First-principles data

orthorhombic Cu2ZnSiS4 [Pnma] / r2SCAN+rVV10 / magnetic moment per atom 0.0 μB/atom
cubic IrSbTe [P213] / r2SCAN+D4 / atomic volume 22 Å^3/atom
hexagonal NdCuO2 [P63/mmc] / r²SCAN / calculated density 5.78 g/cm³ / energy above the lowest-energy combination of other phases 36 meV/atom
MoO3 [Ama2] / HSE06 / calculated direct gap E_g^dir 3.82 eV [observed: MoO3 (orthorhombic alpha-MoO3, Pnma): smallest direct gap = 3.2 eV (nanostructure, diffuse reflectance spectroscopy)]
La2C [R-3m] / r²SCAN / calculated density 5.72 g/cm³ / cohesive energy of the solid 5.38 eV atom⁻¹ / DOS(E_F) 0.60 per eV per atom
orthorhombic CsH [Cmcm] / r2SCAN+rVV10 / magnetic moment per atom 0.0 μB/atom
cubic Re3As7 [Im-3m] / r²SCAN / atomic volume 17 Å^3/atom [observed: volume = 16.54 Å³/atom (diffraction)]
(S, Y)-codoped Σ5(210) GB in Fe / VASP (PBEsol) / γ_GB -1.85 J m-2 / segregation energy E_seg -2.00 eV per solute / expansion normal to the grain boundary 1.91 Å
Al-doped 4H-SiC (10^18.9 cm⁻³) grown at 2100 °C with an anion share of 1 / our DFT code (r2SCAN) / log₁₀ of the hole density in cm⁻³ 18.16 / acceptor level measured from the valence-band edge 0.160 eV / supersaturation in energy terms -1.42 eV
cation-first ZnTe/GaInAsSb interface with GaInAsSb under +0.25% strain / GGA-PBEsol / absolute value of the barrier strain 0.721 %
8 µm, 2×10¹⁵ cm⁻³ doped 3C-SiC drift region / VASP (mBJ) / breakdown voltage (BV) 896 V / electron drift velocity at breakdown 1.37 10⁷ cm/s / E_th,h 3.68 eV
WSe2, doped with 10^20.6 cm⁻³ Nb, grown at 1100 °C with anion share 0.65 / our DFT code (r2SCAN) / log₁₀ of the hole density in cm⁻³ 20.60 / log₁₀ of the solubility C_sol in cm⁻³ 21.08 / supersaturation in energy terms -0.328 eV
hexagonal InZr4N3 [P-6m2], no spin / r²SCAN / formation enthalpy -1.5 eV atom⁻¹
Si: the Si(001) surface with 1 B, 1 Cl and 2 Si added, structure 36908e / our DFT code (PBEsol) / energy relative to the initial configuration -0.45 eV
orthorhombic Bi2MoO6 [Aea2] / r²SCAN / calculated VBM–CBM gap 2.4 eV [observed: Bi2MoO6 (Aurivillius layered, Pca21): band gap = 2.72 eV (powder, 300 K, UV-Vis diffuse reflectance)]
orthorhombic K4Li2BiSb [Pmma] / HSE06+D3 / atomic volume 32 Å^3/atom